{"compound": "NdSeF", "space_group": "Cmme", "system": "on the lattice of NdTeF", "method": "PBEsol", "mean NN distance [angstrom]": 2.768, "⟨dNN⟩ (Se site, 13-fold coordination) [angstrom]": 3.380}
{"compound": "tetragonal ZrNbCN", "space_group": "P4/mmm", "method": "PBEsol", "cell volume per atom [Å^3/atom]": 11.4}
{"compound": "rhombohedral CdBeZn2S4", "space_group": "R3m", "method": "PET-OMat-S (machine-learned potential)", "bulk elastic modulus [GPa]": 67}
{"compound": "monoclinic BAl2N3", "space_group": "Cc", "system": "biaxial ε∥ = -2%, (100) plane", "method": "r2SCAN", "strain energy [meV atom⁻¹]": 13.84, "mean biaxial stress (tension positive) [GPa]": -13.13}
{"compound": "triclinic BeZnIBr3", "space_group": "P1", "method": "HSE06+D3", "mean nearest-neighbour (NN) distance of bromine for a coordination number of 2 [angstrom]": 2.315}
{"compound": "tetragonal TiSiO4", "space_group": "I-4", "system": "biaxial ε∥ = +3%, (001) plane", "method": "PBEsol", "remark": "doubtful", "shortest O–neighbor distance in the first coordination shell [angstrom]": 1.630}
{"compound": "tetragonal MgAg2GeS4", "space_group": "P-42m", "method": "HSE06", "theoretical Eg [eV]": 1.70}
{"compound": "ZrTiZnIn", "space_group": "P4mm", "method": "PET-OMat-S (machine-learned potential)", "G_VRH [GPa]": 41.74, "aggregate Young's modulus Y (VRH) [GPa]": 109.1, "elastic stiffness constant C11 [GPa]": 130.6, "elastic stiffness constant C12 [GPa]": 78.89, "elastic stiffness constant C13 [GPa]": 76.12, "elastic stiffness constant C33 [GPa]": 127.5}
{"compound": "rhombohedral Hf2CCd", "space_group": "R3m", "method": "r2SCAN", "electrical resistivity at 300 K [micro-ohm cm]": 28.6}
{"compound": "tetragonal PtS", "space_group": "P42/mmc", "method": "PET-OMAD-S (machine-learned potential)", "cell volume per atom [Å^3/atom]": 18.3, "observed": "volume = 18.36 Å³/atom (diffraction)"}
{"compound": "monoclinic ordered Cd0.75Zn0.25S0.75Te0.25", "space_group": "Pm", "system": "under biaxial strain of +1% in the (010) plane, other dimensions fixed", "method": "r2SCAN", "lowest zone-centre optic mode frequency (negative when imaginary) [cm-1]": 43.87}
{"compound": "tetragonal Rb2LiTcO4", "space_group": "I-4", "method": "r2SCAN", "E_form [eV/atom]": -1.76}
{"compound": "YGa4AlAs6", "space_group": "P3m1", "method": "MACE-MPA-0 (machine-learned potential)", "cell volume per atom [Å^3/atom]": 25.2}
{"compound": "tetragonal MnSi2", "space_group": "P4/mmm", "method": "r²SCAN+SOC", "density of electronic states g(E) within roughly 0.2 eV on either side of the Fermi level [states/eV per atom]": 0.475, "largest atomic spin magnetic moment [μB]": 0.785, "largest magnitude of the atomic orbital moment μL [μB]": 0.004}
{"compound": "trigonal NbTi2RuN4", "space_group": "P3m1", "system": "lattice fixed to that of NbMo2RuN4", "method": "HSE12s", "density of electronic states g(E) within roughly 0.2 eV on either side of the Fermi level [states/eV per atom]": 0.310}
{"compound": "triclinic Sr4HfGe3O12", "space_group": "P-1", "system": "lattice fixed to that of Ca4HfGe3O12", "method": "GW (G0W0 from HSE06)", "theoretical min. direct gap [eV]": 5.843}